Heusler Co2MnGe, +1.6% [111] uniaxial strain, lateral dimensions fixed by OFR2 → total magnetic moment per atom 1.25 μ_B/atom; vs experiment: unstrained Co2MnGe (Heusler, Fm-3m): saturation moment per atom = 1.23 μB
triclinic CuC2N2S2 in P-1, #2 by optB86b-vdW+SOC (remark: not the ground state) → total magnetic moment per atom 0.14 μ_B/atom
tetragonal MnCu2SiSe4 in I-42m, #121 by LDA (VWN) → total magnetic moment per atom 0.62 μ_B/atom
monoclinic NiCo2Ru2 in P2/m, #10, -3% (001) biaxial strain by DFT (LDA) → total magnetic moment per atom 0.67 μ_B/atom
tetragonal SnMnNa2S4 in I-4, #82, keeping the Na2MnSnSe4 lattice by DFT (r2SCAN) → total magnetic moment per atom 0.00 μ_B/atom
tetragonal ZnCo4 in I4/m, #87, pressurized to 8 GPa by DFT (r2SCAN) → total magnetic moment per atom 1.37 μ_B/atom
tetragonal Mo2CaO4 in I41/amd, #141, +3.6% [100] uniaxial strain, lateral dimensions fixed by DFT-PBEsol → total magnetic moment per atom 0.00 μ_B/atom
Co3RuGeSi3 in R3 by DFT (r2SCAN) → total magnetic moment per atom 0.16 μ_B/atom
cubic MnTiBa2O6 in Fm-3m, #225 by PBEsol+SOC (remark: not the ground state) → total magnetic moment per atom 0.30 μ_B/atom
monoclinic RuRb4O4 in C2/m, #12 by hybrid DFT (HSE06) → total magnetic moment per atom 0.22 μ_B/atom
alpha-VSr2O4 in I4/mmm, #139, +1.6% (100) biaxial strain by AM05 → total magnetic moment per atom 0.12 μ_B/atom
tetragonal AgCuCo4Ti6 in I4/mmm, #139 by DFT (r2SCAN) → total magnetic moment per atom 0.42 μ_B/atom
orthorhombic Pt4CrHf in Pmmm, #47, keeping the HfMoPt4 lattice by DFT-PBEsol → total magnetic moment per atom 0.34 μ_B/atom
tetragonal ZnCoMn2 in P4mm, #99, pressurized to 10 GPa by PBEsol+SOC → total magnetic moment per atom 1.43 μ_B/atom
antiperovskite MgCo3C by hybrid DFT (HSE06) (remark: doubtful: the run may have ended in a false, metastable or unconverged electronic or spin state) → total magnetic moment per atom 1.06 μ_B/atom
inverse Heusler CoFe2Si in F-43m, #216 by DFT-PBEsol → total magnetic moment per atom 1.22 μ_B/atom; vs experiment: saturation moment per atom = 1.248 μB (inverse Heusler Xa (Hg2CuTi type))
trigonal Mn2SiMoC4 in P3m1, #156 by DFT (LDA) → total magnetic moment per atom 0.60 μ_B/atom
NiCuC4N4 in Cmcm by rVV10 → total magnetic moment per atom 0.10 μ_B/atom
hexagonal Co3N, -0.75% (11-20) biaxial strain by MS1 → total magnetic moment per atom 0.78 μ_B/atom
Cd2MnI6 in P-31m by r2SCAN+rVV10 → total magnetic moment per atom 0.56 μ_B/atom
Cu3Au-type Pt3Mn by AM05 → total magnetic moment per atom 1.05 μ_B/atom; vs experiment: net moment = 1.01 μB/atom (give or take 0.08, on a bulk sample)
CoPt2Ni in C2/m by rev-vdW-DF2 → total magnetic moment per atom 0.85 μ_B/atom
tetragonal Co3Ir5 in P4/mmm, #123 by r2SCAN+rVV10 → total magnetic moment per atom 0.79 μ_B/atom
cubic MnGe4 in Im-3m, #229 by MVS → total magnetic moment per atom 0.76 μ_B/atom
cubic RuAg2Br6 in Fm-3m, #225 by DFT-PBEsol (remark: not the ground state) → total magnetic moment per atom 0.21 μ_B/atom
Na2CrOCl5 in Cm by vdW-DF-cx → total magnetic moment per atom 0.11 μ_B/atom
cubic MoKCs2Br6 in Fm-3m, #225 by OFR2 → total magnetic moment per atom 0.30 μ_B/atom
rhombohedral perovskite NiLaO3 by hybrid DFT (HSE06) → total magnetic moment per atom 0.20 μ_B/atom
PrMn2Ge2 in I4/mmm by PBEsol+SOC (remark: doubtful: the run may have ended in a false, metastable or unconverged electronic or spin state) → total magnetic moment per atom 1.13 μ_B/atom; vs experiment: saturation moment per atom = 1.18 μB (single crystal, 0 K, magnetization)
D019 WCo3 in P63/mmc by optB88-vdW → total magnetic moment per atom 0.22 μ_B/atom
monoclinic In2CoAgAu2 in C2, #5 by DFT (r2SCAN) (remark: not the ground state) → total magnetic moment per atom 0.35 μ_B/atom
cubic CoNbSi in F-43m, #216, keeping the VCoSi lattice by MS2 → total magnetic moment per atom 0.00 μ_B/atom